First-principles data

When rhombohedral MoO6W (space group R3m) ((0001)-plane biaxial strain: -1.5%, cell clamped out of plane) is calculated with r2SCAN meta-GGA, the electron band mass is 0.73 m_e.

We ran HSE06 hybrid DFT on monoclinic GeRh2SiSr (space group Cm) (remark: doubtful: it includes the strain energy of another functional's geometry) and found that its ΔEf is -1.00 eV atom⁻¹.

When monoclinic C6H6IP (space group P21/m) (under 2 GPa) is calculated with rVV10, the theoretical minimum vertical band gap is 2.645 eV.

We ran DFT (PBEsol) on orthorhombic Co3Mn3Ni2 (space group Immm) and found that its length of lattice vector a is 2.922 angstrom, its unit cell dimension b is 3.868 angstrom, its cell parameter along the c axis is 15.40 angstrom, its theoretical density is 8.758 g/cc, its mean distance to the closest neighbouring atom is 2.399 angstrom and its minimum distance from Mn to its nearest neighbors is 2.377 angstrom.

When PbGe2Si5 (space group Pmm2) (at 2 GPa) is calculated with TASK, the absorption edge at α = 10 μm⁻¹ is 2.293 eV, the reflectivity R(λ = 589 nm) is 37.79 %, the refractive index at a wavelength of 589 nm is 4.168, the refractive index at a wavelength of 193 nm is 1.311 and the extinction coefficient at 193 nm is 2.875.

Measurements on Xe (solid, Fm-3m) at ambient pressure find a band gap of 9.28 eV (exciton absorption spectrum). We ran PBEsol+D3 on hexagonal Xe (space group P63/mmc) (under 2 GPa) and found that its theoretical minimum vertical band gap is 6.158 eV.

In the lab, NZr (Fm-3m) shows a volume of 11.99 Å³/atom (diffraction). When hexagonal NZr (space group P63/mmc) is calculated with rSCAN, the cell volume per atom is 12.2 A^3/atom.

As measured, FeAl (Pm-3m) has a volume of 12.32 Å³/atom (diffraction). When FeAl (space group Pm-3m) is calculated with r2SCAN meta-GGA, the cell volume per atom is 11.6 A^3/atom.

We ran HSE06+D3 on monoclinic Br5ClGa2 (space group Pm) and found that its theoretical density is 3.201 g/cc, its mean distance to the closest neighbouring atom is 2.218 angstrom, its length of lattice vector a is 6.943 angstrom, its unit cell dimension b is 7.099 angstrom, its cell parameter along the c axis is 6.957 angstrom and its conventional-cell β is 119.6 °.

When orthorhombic CdMgSeTe (space group Pmn21) is calculated with r2SCAN meta-GGA, the theoretical density is 4.662 g/cc, the mean distance to the closest neighbouring atom is 2.661 angstrom, the length of lattice vector a is 4.431 angstrom, the unit cell dimension b is 8.890 angstrom, the cell parameter along the c axis is 6.210 angstrom and the ⟨dNN⟩ (Cd site, 4-fold coordination) is 2.781 angstrom.

When orthorhombic Ag3H7Hf (space group Fmm2) is calculated with AM05 (remark: doubtful: it includes the strain energy of another functional's geometry), the ΔEf is 0.04 eV atom⁻¹.

In the lab, unstrained CaGeO3 (P-1) shows a volume of 14.31 Å³/atom (diffraction). When CaGeO3 wollastonite (space group P-1) (biaxial ε∥ = +0.8%, (001) plane) is calculated with DFT (PBEsol), the cell volume per atom is 14.6 A^3/atom.

When CaTiAs2O8 (space group C2/m) is calculated with WC (remark: doubtful), the harmonic mean of the directional hole effective masses is 3.022 m_e.

When monoclinic I5RbZn2 (space group C2) is calculated with DFT-LDA, the harmonic mean of the directional hole effective masses is 0.980 m_e.

We ran HISS on Mo4Cu3 (space group Fmmm) (+3.6% uniaxial strain along [001]) and found that its theoretical band-gap energy is 0.00 eV.

We ran PET-OMat-S (machine-learned potential) on tetragonal BIn2LaOs2 (space group P4/mmm) and found that its G_Hill is 82.51 GPa, its E_VRH is 204.8 GPa, its second-order elastic constant C11 is 301.1 GPa, its second-order elastic constant C12 is 62.13 GPa, its second-order elastic constant C13 is 68.83 GPa and its second-order elastic constant C33 is 202.6 GPa.